- AgC2Se2O6F6 (space group P-1): LDA (remark: doubtful: it includes the strain energy of another functional's geometry) heat of formation -0.86 eV atom⁻¹
- BeCd2Te3 (space group P3m1), -1.2% isotropic strain within the (0001) plane: mBEEF calculated electronic band gap 1.48 eV
- TaIr3 (space group P63/mmc): SevenNet-0 (machine-learned potential) volume per atom 15.2 Å³/atom; vs expt.: TaIr3 (Pm-3m): volume 14.67 Å³/atom (diffraction)
- Mg2Sc2Rh3 (space group R-3m): GGA-PBEsol (remark: without LO-TO splitting) ω_max(Γ) 300 cm-1
- CsCuClI (space group Cmcm): MACE-MPA-0 (machine-learned potential) incompressibility 13 GPa
- ordered LiBeAs0.25P0.75 (space group Imm2): r²SCAN (remark: without LO-TO splitting) ω_max(Γ) 707 cm-1
- NaRuF6 (space group R-3), +1% isotropic strain within the (0001) plane: PBEsol+DMFT highest long-lived on-site d-electron moment in the paramagnetic (PM) phase 2.617 μB, largest instantaneous d-electron local moment 2.849 μB
- Ge2STe (space group Cm), +1% biaxial strain in the (001) plane: WC calculated electronic band gap 0.36 eV
- ordered Hf0.25Ti0.75C (space group Cmmm): PET-OMat-S (machine-learned potential) volume per atom 10.8 Å³/atom
- Pb3HgSTe3 (space group Pm): GGA-PBEsol hole effective mass (harmonic mean over directions) 0.233 m_0, Γ-point frequency of the computational cell's topmost phonon branch 209.7 cm-1
- Na2CdPbS2Se2 (space group Fmm2): AM05 heat of formation -0.62 eV atom⁻¹
- In2GaAlP3Sb (space group Cm), +2% biaxial strain in the (001) plane: PET-OMAD-S (machine-learned potential) minimum optical phonon frequency ω_min at the Γ point (imaginary modes negative) 58.07 cm-1
- FrOsF6 (space group R-3m): LDA net magnetization 0.38 μB/atom
- Ti3Cr2 (space group R-3m): HSE06 calculated electronic band gap 0.00 eV
- CaInN (space group P4/nmm): r²SCAN heat of formation -0.71 eV atom⁻¹
- CuBiOTe (space group P4/nmm), uniaxial strain ε = +1.5% along [100]: PET-MAD-S 1.6 (machine-learned potential) minimum optical phonon frequency ω_min at the Γ point (imaginary modes negative) 33.87 cm-1